Computed values

[GGA-PBE] Li2O4PbTi (I-4m2), external pressure of 6 GPa (remark: doubtful: the gap is so narrow that the bands may be inverted): hole conductivity effective mass (directional harmonic mean) = 0.665 m_0
[r²SCAN] ClO8Pb2Se2V (P21), external pressure of 2 GPa: cell parameter a = 8.230 Å, b lattice parameter = 5.261 Å, c = 10.54 Å, density = 6.144 g/cm³, avg. NN distance rNN = 1.901 Å, smallest first-neighbour distance of oxygen = 1.640 Å; vs observed: ClO8Pb2Se2V (monoclinic) at ambient pressure: density = 5.926 g/cm³ (calculated from X-ray cell); ClO8Pb2Se2V (P21): a = 8.333, b = 5.317, c = 10.71 Å (single crystal, 293 K, single-crystal X-ray diffraction, on the paper's own axes)